First-principles data

Compound, Symmetry, System, Method, Remark, Result, observed
SrZnNF, No. 129, -, PBEsol, without LO-TO splitting, ω_max(Γ) 436 cm⁻¹, -
As₂O₃, -, two-dimensional structure, HSE06, -, calculated Eg 5.59 eV, -
YScInN₃, No. 44, -, PBEsol, -, electron band mass 0.38 mₑ, -
ScCo6AsP3, P-6m2, -, PBE, -, volume 11.9 Å3/atom, -
MoRu₃, No. 44, +1.5% uniaxial strain along [001], PET-OMat-S (machine-learned potential), -, volume 14.3 Å3/atom, -
Ba₃ZrTi₂O₉, No. 25, -, HSE06, -, calculated Eg 3.65 eV, -
WMoRu6, P-6m2, -1.5% uniaxial strain along [1-100], PBE, -, "N(E) within ~0.2 eV of EF 1.037 states/eV per atom; strain energy per atom 4.624 meV atom⁻¹; σ (uniaxial, tension positive) -6.681 GPa", -
BaTaPO2, P4/mmm, -, TPSS, -, enthalpy of formation -1.98 eV/atom, -
orthorhombic LaCrO₃, -, spins alternating (110) planes, PBEsol+U, doubtful: it includes the strain energy of another functional's geometry, energy relative to the FM-initialized state -43.07 meV per Cr atom, -
TaP, No. 187, -, PBEsol, -, electronic density of states at the Fermi level N(EF) 0.141 states/eV per atom, -
cotunnite-type BaH₂, -, -, PBEsol, without LO-TO splitting, ω_max(Γ) 968 cm⁻¹, -
perovskite-type Mn4C, Pm-3m, "-3% biaxial strain in the (111) plane, other dimensions held", TPSS, doubtful, N(E) within ~0.2 eV of EF 0.695 states/eV per atom; spin polarisation in the vicinity of the Fermi level 44.10 %; maximum local spin moment 3.267 μB, -
rock-salt PbSe, No. 225, -, revTPSS, -, calculated Eg 0.36 eV, "band gap 0.27 eV (powder, diffuse reflectance)"
hexagonal WN, No. 187, +3.6% shear strain between [11-20] and [0001], PET-OMAD-S (machine-learned potential), -, strain energy per atom 3.143 meV atom⁻¹; shear stress component 2.680 GPa, -
ordered Hf₀.₅Ti₀.₅Fe₂, No. 164, -, PBE, -, net magnetization 0.95 μB per atom, -
Mn₃SnC, No. 221, -, LAK, -, N(E) within ~0.2 eV of EF 0.538 states/eV per atom; spin polarisation in the vicinity of the Fermi level -54.22 %; maximum local spin moment 3.054 μB, "ordered moment 2.3 μB (cubic antiperovskite, for Mn, 6 K, neutron powder diffraction)"
ordered Sn₀.₁₂₅Si₀.₃₇₅Ge₀.₅, No. 160, -2.25% biaxial strain in the (0001) plane, PBE, -, out-of-plane strain normal to (0001) 1.032 %, -
LiVO₂, No. 123, -, PBEsol, not the ground state, bulk modulus K 198 GPa, -
WTiMo2Te8, Pmm2, -1.5% uniaxial strain along [100], optB88-vdW, -, N(E) within ~0.4 eV of EF 0.434 states/eV per atom, -
Ti₂VS₄Se₂, No. 156, -3% biaxial strain in the (0001) plane, PBE+D3(BJ), -, "N(E) within ~0.2 eV of EF 0.404 states/eV per atom; spin polarisation in the vicinity of the Fermi level 0.27 %; maximum local spin moment 0.596 μB; average in-plane normal stress (+ tensile, − compressive) -4.110 GPa", -
InScAl2O6, I-42m, -, mBJ, -, hole conductivity effective mass (directional harmonic mean) 1.323 mₑ, -
ordered CuS₀.₅Se₀.₅, No. 166, -, PBEsol, -, volume 15.0 Å3/atom, -
BaAlGaO₃F₂, No. 190, -, PBE+D4, -, hole conductivity effective mass (directional harmonic mean) 1.936 mₑ, -
4H-Ge, -, "+2% biaxial strain in the (0001) plane, other dimensions held", PET-OMAD-S (machine-learned potential), without LO-TO splitting, ω_max(Γ) 272 cm⁻¹, "unstrained Ge (diamond, Fd-3m): highest zone-centre phonon 300.7 cm⁻¹ (single crystal, 298 K, Raman scattering)"